Simulation summary

BiSbTe3, two-dimensional crystal
functional: revPBE+D3(BJ)
electron affinity χ: 4.36 eV

ω-Ti
functional: DFT (r2SCAN)
atomic volume: 17.0 Å³/atom
measured: Ti (P63/mmc): volume = 17.66 Å³/atom (diffraction)